* Cu₂S₃SeSi (#1): r2SCAN meta-GGA crystallographic density D_x 4.016 g cm⁻³, average nearest-neighbour interatomic distance 2.189 angstrom, lattice parameter a 5.063 angstrom, lattice parameter b 5.122 angstrom, c-axis lattice parameter 6.312 angstrom, average distance from the Cu site to its 4 nearest neighbors 2.287 angstrom
* AgPd₄Y (#216): DFT (PBEsol) average volume per atom 17 Å³ per atom
* orthorhombic IrSi: DFT (PBEsol) crystallographic density D_x 13.03 g cm⁻³, average nearest-neighbour interatomic distance 2.411 angstrom, lattice parameter a 5.532 angstrom, lattice parameter b 3.243 angstrom, c-axis lattice parameter 6.261 angstrom, average distance from the Ir site to its 10 nearest neighbors 2.649 angstrom; vs experiment: density 13.065 g/cm³ (X-ray), a = 5.546 Å (powder, on the paper's own axes)
* Pb₇Se₅Te₂ (#166): r2SCAN meta-GGA calculated minimum vertical band gap 0.672 eV